DFT results

LiVSi₂O₆ clinopyroxene (space group #15) by r2SCAN → a 9.649 Å, b-axis lattice constant 8.760 Å, c-axis lattice parameter 5.286 Å, ρ_calc 3.337 g cm⁻³, mean nearest-neighbour (NN) spacing 1.693 Å, interaxial angle β in the conventional cell 110.6 deg [measured: a = 9.63, b = 8.585, c = 5.308 Å (single crystal, 293 K, single-crystal X-ray diffraction, on the paper's own axes)]